{"compound": "Ni2Ge(001) surface", "space_group": "Pnma", "system": "film 14.5 angstroms in thickness", "method": "PET-OMat-S (machine-learned potential)", "surface energy σ [J/m2]": 1.62}
{"compound": "SnSSe", "space_group": "P21/m", "system": "isolated sheet, 1L", "method": "PBE+D3(BJ)", "calculated lowest direct band-gap energy E_dir [eV]": 1.099}
{"compound": "ordered Sb2S1.5Te1.5", "space_group": "P1", "method": "PET-OMAD-S+D3(BJ) (machine-learned potential)", "atomic volume [A^3/atom]": 26.0}
{"compound": "MgCdZnO3", "space_group": "P21", "system": "neutral O vacancy (next to 1 Cd, 1 Mg and 2 Zn), 24-atom cell, from the pure elements", "method": "DFT-LDA", "remark": "doubtful: it includes the strain energy of another functional's geometry", "E_f [eV]": 4.21}
{"compound": "LiZnPS4", "space_group": "I-4", "system": "neutral native lithium interstitial (Li_i), 35-atom cell, μi = μi(pure element)", "method": "PW91", "remark": "doubtful: it includes the strain energy of another functional's geometry", "E_f [eV]": -0.19}
{"compound": "InGaSe2", "space_group": "R3m", "system": "sheet, 2 layers", "method": "optB88-vdW", "hole effective mass (harmonic mean over directions) [m_0]": 1.821}
{"compound": "Co", "space_group": "Fm-3m", "system": "(311) surface, 13.8 Å film", "method": "GGA-PBE", "spin polarization near EF [%]": -73.45, "largest atomic spin magnetic moment [Bohr magnetons]": 1.929}
{"compound": "Li3AgAuF5", "space_group": "Imm2", "method": "PET-MAD-S 1.6 (machine-learned potential)", "formation energy from the elements [eV/atom]": -2.22}
{"compound": "α-CV2", "measured": "volume = 10.99 Å³/atom (diffraction)", "method": "PET-OMAD-S (machine-learned potential)", "atomic volume [A^3/atom]": 10.6}
{"compound": "SiO2", "space_group": "I-4", "measured": "SiO2 (P3121): volume = 12.62 Å³/atom (diffraction)", "method": "BKS (force field)", "remark": "doubtful", "atomic volume [A^3/atom]": 15.4}
{"compound": "Hf2ZrTaSe8", "space_group": "P2/m", "system": "hafnium-site lanthanum (La_Hf) (site 2 of 2), site fraction 1/4", "method": "PBE+D3(BJ)", "energy of substitution [eV]": 0.77}
{"compound": "Nb3Sb", "space_group": "P42/mmc", "system": "niobium-site titanium (Ti_Nb) (site 2 of 2), 8.33% Ti doping, -1.6% biaxial strain in the (001) plane", "method": "GGA-PBEsol", "cell parameter a [Å]": 5.151, "lattice constant c [Å]": 5.281, "mean distance between the dopant and its 14 nearest neighbours [Å]": 3.007, "volumetric strain based on volume per atom [%]": -0.277}
{"compound": "maslovite (PtBiTe)", "system": "tellurium-site chlorine (Cl_Te), site fraction 1/8", "method": "r²SCAN", "energy of substitution [eV]": 0.16}
{"compound": "TaMnSi", "space_group": "P31m", "system": "silicon-site germanium (Ge_Si) (next to 6 Mn and 3 Ta), site fraction 1/9", "method": "GGA-PBEsol", "cell parameter a [Å]": 6.336, "lattice constant c [Å]": 3.486, "mean distance between the dopant and its 9 nearest neighbours [Å]": 2.476, "volumetric strain based on volume per atom [%]": 0.600}
{"compound": "HfSnS2Se2", "space_group": "P3m1", "system": "neutral tin antisite on the sulfur site (Sn_S) (next to 3 Sn), 24-atom cell, μi = μi(pure element)", "method": "PBE+D3(BJ)", "E_f [eV]": 1.89}
{"compound": "SnC", "space_group": "P63mc", "system": "neutral tin vacancy defect (v_Sn) (site 1 of 3), 36-atom supercell", "method": "GGA-PBE", "mean outward relaxation of the nearest neighbours around the defect [Å]": 0.270, "largest host-atom relaxation distance [Å]": 0.276}
{"compound": "Sc2PdPtSb2", "space_group": "P-4m2", "method": "PW91", "remark": "doubtful: the gap is so narrow that the bands may be inverted", "electron band mass [m_0]": 0.85}
{"compound": "V2MoReS8", "system": "isolated sheet", "method": "PET-OMat-S (machine-learned potential)", "remark": "doubtful", "mixing enthalpy ΔH_mix with respect to Mo3ReS8 and V3ReS8 in the same 2D structure [meV atom⁻¹]": -15.42}
{"compound": "hexagonal GaN(10-10) surface", "system": "film 11.2 angstroms in thickness", "measured": "GaN (P63mc): ionisation energy = 7.5 eV (p-type; sum of electron affinity and band gap)", "method": "DFT-LDA", "ionization potential [eV]": 6.04}
{"compound": "AgFeAs(001) surface", "space_group": "P4/nmm", "system": "film 18.0 angstroms in thickness", "method": "GGA-PBE", "remark": "doubtful: it includes the strain energy of another functional's geometry", "surface energy σ [J/m2]": 0.67}
{"compound": "SnZnTe2", "space_group": "R3m", "method": "rev-vdW-DF2", "remark": "doubtful: the gap is so narrow that the bands may be inverted", "electron band mass [m_0]": 0.31}
{"compound": "Hf2ZrSe6", "space_group": "C2/m", "method": "PBE0@PBE", "calculated band gap [eV]": 1.57}
{"compound": "TiGeSi(001) surface", "space_group": "C2/c", "system": "film 10.9 angstroms in thickness", "method": "GGA-PBE", "density of states N(E) averaged over approximately EF ± 0.2 eV [states/eV per atom]": 0.659}
{"compound": "ordered GaSe0.5S0.5", "space_group": "P63mc", "system": "isolated sheet, 2-layer", "method": "GLLB-SC", "hole effective mass (harmonic mean over directions) [m_0]": 3.597}
{"compound": "Si4C3Ge", "space_group": "Amm2", "system": "germanium-site arsenic (As_Ge), site fraction 1/4", "method": "PET-MAD-S 1.6 (machine-learned potential)", "energy of substitution [eV]": -0.63}
{"compound": "PtCu3", "space_group": "Pm-3m", "system": "platinum-site zinc (Zn_Pt), site fraction 1/8", "method": "DFT-LDA", "remark": "doubtful: it includes the strain energy of another functional's geometry", "energy of substitution [eV]": -0.09}
{"compound": "WVS2Se2", "space_group": "P3m1", "system": "sulfur-site arsenic (As_S) (next to 3 W), dopant: As, 25%", "method": "PBE+D3(BJ)", "density of states N(E) averaged over approximately EF ± 0.4 eV [states/eV per atom]": 0.497, "spin polarization near EF [%]": -13.39, "net spin magnetic moment per cell [Bohr magnetons]": 1.359, "largest atomic spin magnetic moment [Bohr magnetons]": 0.641}
{"compound": "Ta3Nb3Sn2", "space_group": "Pmm2", "method": "GGA-PBEsol", "formation energy from the elements [eV/atom]": -0.15}
{"compound": "LaTaO4", "space_group": "C2/c", "system": "neutral oxygen vacancy defect (v_O) (4-fold site), 24-atom cell, μi = μi(pure element)", "method": "SevenNet-l3i5 (machine-learned potential)", "E_f [eV]": 6.53}
{"compound": "ZrTi2N3(001) surface", "space_group": "Immm", "system": "film 9.3 angstroms in thickness", "method": "GGA-PBEsol", "remark": "doubtful: it includes the strain energy of another functional's geometry", "surface energy σ [J/m2]": 2.95}
{"compound": "InAl5As6", "space_group": "P3m1", "method": "PET-MAD-S 1.6+D3(BJ) (machine-learned potential)", "atomic volume [A^3/atom]": 23.5}
{"compound": "rock salt BaS(110) surface", "system": "film 6.8 angstroms in thickness", "measured": "bulk BaS (Fm-3m): band gap = 4.0 eV", "method": "PBE0@PBE", "calculated band gap [eV]": 2.90}